Simulation summary

Q: What does MACE-MPA-0 (machine-learned potential) give for TiLi5NAs2 (P4/mmm, No. 123) (remark: without LO-TO splitting)?
A: The highest phonon wavenumber at q = 0 (without LO–TO splitting) is 587 cm⁻¹.

Q: What does PET-OMat-S (machine-learned potential) give for ordered Nb0.25Ta0.75Si (Pmmm, No. 47) (remark: without LO-TO splitting)?
A: The highest phonon wavenumber at q = 0 (without LO–TO splitting) is 388 cm⁻¹.

Task: estimate the PBE result for LuYSi2O7 (C2/m, No. 12) (remark: without LO-TO splitting).
Answer: highest phonon wavenumber at q = 0 (without LO–TO splitting) 1063 cm⁻¹

Task: estimate the PBE result for theta-TaN (P-6m2) (remark: without LO-TO splitting).
Answer: highest phonon wavenumber at q = 0 (without LO–TO splitting) 529 cm⁻¹

Q: What does PBE+D3(BJ) give for 2H-WSe2 (-1.5% strain applied along the [0001] axis) (remark: without LO-TO splitting)?
A: The highest phonon wavenumber at q = 0 (without LO–TO splitting) is 307 cm⁻¹.
In the lab, unstrained WSe2 (P63/mmc) shows a highest zone-centre phonon of 310 cm⁻¹ (resonant Raman scattering).

Task: estimate the GFN1-xTB (tight binding) result for ordered Si0.5Ge0.5 (Pmma, No. 51) ((010) plane strained biaxially by +2%) (remark: without LO-TO splitting).
Answer: highest phonon wavenumber at q = 0 (without LO–TO splitting) 397 cm⁻¹
Measurements on Si0.5Ge0.5 (diamond-type random alloy, Fd-3m) find a highest zone-centre phonon of 490 cm⁻¹ (film, 300 K, Raman scattering).

Task: estimate the PBEsol result for PbZnTe2 (R-3m) (remark: without LO-TO splitting).
Answer: highest phonon wavenumber at q = 0 (without LO–TO splitting) 118 cm⁻¹

Task: estimate the PET-OMAD-S (machine-learned potential) result for TaGaC2 (P6_3mc, No. 186) (lattice parameters set to GaVC2 values) (remark: without LO-TO splitting).
Answer: highest phonon wavenumber at q = 0 (without LO–TO splitting) 879 cm⁻¹

Q: What does PBE give for 2H-InCuO2 ((11-20) plane strained biaxially by -1.6%) (remark: without LO-TO splitting)?
A: The highest phonon wavenumber at q = 0 (without LO–TO splitting) is 709 cm⁻¹.
Measurements on unstrained InCuO2 (3-layer polytype, R-3m) find a highest zone-centre phonon of 678 cm⁻¹ (powder, Raman).

Q: What does GFN1-xTB (tight binding) give for ordered Sn0.5Ge0.5 (F-43m, No. 216) (remark: without LO-TO splitting)?
A: The highest phonon wavenumber at q = 0 (without LO–TO splitting) is 229 cm⁻¹.

Q: What does GFN1-xTB (tight binding) give for ordered In0.5Al0.5P (P-4m2, No. 115) (-0.5% strain applied along the [110] axis) (remark: without LO-TO splitting)?
A: The highest phonon wavenumber at q = 0 (without LO–TO splitting) is 369 cm⁻¹.

Task: estimate the PBEsol result for Mg2ZnO3 (I4/mmm) (remark: without LO-TO splitting).
Answer: highest phonon wavenumber at q = 0 (without LO–TO splitting) 558 cm⁻¹

Task: estimate the LDA result for cubic antiperovskite Ca3GeO (Pm-3m) (remark: without LO-TO splitting).
Answer: highest phonon wavenumber at q = 0 (without LO–TO splitting) 378 cm⁻¹

Task: estimate the PBE result for Cs2Rb2Cl3Br (P4mm) (+1.6% biaxial strain in the (100) plane, other dimensions held) (remark: without LO-TO splitting).
Answer: highest phonon wavenumber at q = 0 (without LO–TO splitting) 123 cm⁻¹

Task: estimate the PBEsol result for Ti2CaBaO6 (P4/mmm, No. 123) ((001) plane strained biaxially by +0.5%) (remark: without LO-TO splitting).
Answer: highest phonon wavenumber at q = 0 (without LO–TO splitting) 777 cm⁻¹

Q: What does SevenNet-l3i5 (machine-learned potential) give for AuInO (P4/mmm, No. 123) (remark: without LO-TO splitting)?
A: The highest phonon wavenumber at q = 0 (without LO–TO splitting) is 188 cm⁻¹.

Task: estimate the PET-OMat-S (machine-learned potential) result for MoSiC2 (P6_3mc, No. 186) (remark: without LO-TO splitting).
Answer: highest phonon wavenumber at q = 0 (without LO–TO splitting) 781 cm⁻¹

Q: What does r2SCAN+D3(BJ) give for SnAl2CdO6 (P-3m1, No. 164) ((0001) biaxial strain, ε∥ = +1.5%, ε⊥ = 0) (remark: without LO-TO splitting)?
A: The highest phonon wavenumber at q = 0 (without LO–TO splitting) is 906 cm⁻¹.

Task: estimate the PBE result for GaCu2ScO4 (P-3m1, No. 164) ((0001) plane strained biaxially by -3%) (remark: without LO-TO splitting).
Answer: highest phonon wavenumber at q = 0 (without LO–TO splitting) 723 cm⁻¹

Q: What does PET-MAD-S 1.6 (machine-learned potential) give for a nanosheet of TiSiTe (lattice parameters set to ZrSiTe values) (remark: without LO-TO splitting)?
A: The highest phonon wavenumber at q = 0 (without LO–TO splitting) is 341 cm⁻¹.

Q: What does PET-OMAD-S (machine-learned potential) give for Na3PAs2Br2 (Fmm2) (remark: without LO-TO splitting)?
A: The highest phonon wavenumber at q = 0 (without LO–TO splitting) is 631 cm⁻¹.

Q: What does SevenNet-0 (machine-learned potential) give for stannite ZnAg2SiS4 (remark: without LO-TO splitting)?
A: The highest phonon wavenumber at q = 0 (without LO–TO splitting) is 444 cm⁻¹.

Q: What does SevenNet-0 (machine-learned potential) give for CsMgCl3 (R-3m) (remark: without LO-TO splitting)?
A: The highest phonon wavenumber at q = 0 (without LO–TO splitting) is 299 cm⁻¹.

Q: What does PBEsol give for a sheet of SnSe2 (remark: without LO-TO splitting)?
A: The highest phonon wavenumber at q = 0 (without LO–TO splitting) is 260 cm⁻¹.

Task: estimate the PET-OMat-S (machine-learned potential) result for ZrCaTe3 (P6_3/mmc, No. 194) (remark: without LO-TO splitting).
Answer: highest phonon wavenumber at q = 0 (without LO–TO splitting) 228 cm⁻¹

Task: estimate the PBE result for Sr2SiCO6 (R32, No. 155) (remark: without LO-TO splitting).
Answer: highest phonon wavenumber at q = 0 (without LO–TO splitting) 1349 cm⁻¹

Task: estimate the PBE result for ordered HgSe0.5S0.5 (P-4m2, No. 115) ((100) plane strained biaxially by -3.6%) (remark: without LO-TO splitting).
Answer: highest phonon wavenumber at q = 0 (without LO–TO splitting) 223 cm⁻¹

Q: What does MACE-MPA-0 (machine-learned potential) give for ordered MgSe0.2Te0.8 (R3m, No. 160) (remark: without LO-TO splitting)?
A: The highest phonon wavenumber at q = 0 (without LO–TO splitting) is 276 cm⁻¹.

Task: estimate the EAM (force field) result for TaWCo3Cu (R3m) (remark: without LO-TO splitting).
Answer: highest phonon wavenumber at q = 0 (without LO–TO splitting) 420 cm⁻¹

Q: What does PET-MAD-S 1.6 (machine-learned potential) give for Cu2MgGeTe4 (I-4, No. 82) (remark: without LO-TO splitting)?
A: The highest phonon wavenumber at q = 0 (without LO–TO splitting) is 266 cm⁻¹.

Q: What does PBEsol give for AlVO4 (P-421m) (remark: without LO-TO splitting)?
A: The highest phonon wavenumber at q = 0 (without LO–TO splitting) is 851 cm⁻¹.

Q: What does PET-OMat-S (machine-learned potential) give for zincblende AlSb (remark: without LO-TO splitting)?
A: The highest phonon wavenumber at q = 0 (without LO–TO splitting) is 304 cm⁻¹.
When AlSb (F-43m) is measured, the highest zone-centre phonon is 319 cm⁻¹ (infrared reststrahlen reflectivity).